Calculated properties

Within r²SCAN, InNiTh (space group P6̄2m, #189) is found to have a lattice parameter a of 7.321 Å and a unit-cell edge length c of 4.154 Å. Measurements on InNiTh (P-62m) find a = 7.367 Å (Fe2P type, along a).
Within GGA-PBEsol, the point defect Si(Ga) (site 2 of 3) in AlGaSb₂ (space group Pm, #6) (sublattice concentration 1/6) is found to have an energy of substitution of 1.16 eV.
Within r²SCAN, the point defect V(O)× (next to 1 Al) in Al₂MgO₆Ti (space group P3̄m1, #164) (40 atoms/cell) (remark: doubtful: the moment doesn't fit the electron count, so bands are partly filled on this k-mesh) is found to have a calculated largest spacing between adjacent energy levels near the Fermi level of 1.189 eV and a calculated energy gap between occupied and unoccupied states of 0.000 eV.
Within GGA-PBE, SnSi2Ge3 (space group P3m1) is found to have a formation enthalpy of 0.08 eV/atom.
Within GGA-PBE, a (010)-oriented surface of C₃NbTaTi (space group Imm2, #44) (4.4 Å slab) is found to have a ⟨dNN⟩ of 2.139 Å, a slab thickness d between the centres of the outermost atoms of 2.357 Å and a minimum atomic pair distance r_min of 2.106 Å.
Within PBE+D3(BJ), a 2D sheet of MoSTe₇W₃ (space group Pm, #6) (1L nanosheet) (remark: doubtful) is found to have a work function φ of 4.39 eV.
Ag₃AuBiPb₃ (space group Pmm2, #25) was studied in GGA-PBEsol, where its cell volume per atom equals 23.6 Å3/atom.
CSi₇ (space group P3m1, #156) was studied in GGA-PBEsol, where its average DOS within approximately ±0.4 eV of the Fermi level equals 0.100 states/eV per atom.
A (110)-oriented surface of gray tin (tin) (H-terminated 4.7 Å slab) was studied in r²SCAN, where its valence band maximum below the vacuum level equals 5.11 eV.
CaCd₅O₆ (space group C2/m, #12) was studied in GGA-PBE, where its lattice parameter a equals 17.54 Å, its lattice parameter b equals 3.401 Å and its unit-cell edge length c equals 5.857 Å.
Within GGA-PBE, a (11-20) film of NbN (about 8 Å thick, with Zr for the outermost Nb) is found to have a work function φ of 3.61 eV.
GePd₂Si (space group Pmn2₁, #31) was studied in GGA-PBE, where its formation enthalpy equals -0.47 eV/atom.
Within LDA, the point defect S(Br) in a sheet of NiBr₂ (nickel bromide) (sublattice concentration 1/24) (remark: doubtful) is found to have a calculated largest spacing between adjacent energy levels near the Fermi level of 0.341 eV.
Within SevenNet-0+D3(BJ) (machine-learned potential), HfO₈Ti₂Zr (space group C222, #21) is found to have an energy relative to the composition-weighted average of HfTiO₄ and ZrTiO₄ in their I4̄m2 forms of -0.075 meV atom⁻¹.
Within AM05, a (001)-oriented film of CoFe (approx. thickness: 8 Å, orientation: {110} (parent cubic basis), substitution: Mn for outermost Fe) is found to have an average DOS within approximately ±0.2 eV of the Fermi level of 1.968 states/eV per atom, a spin polarization P close to the Fermi level of -8.88 % and a largest local magnetic moment (spin contribution) of 2.444 μ_B.
Within CHGNet 0.3.0+D3(BJ) (machine-learned potential), CdCl2-type nickel chloride (space group R3̄m, #166) is found to have a cell volume per atom of 18.2 Å3/atom. Experimentally, it has a volume of 20.31 Å³/atom (diffraction).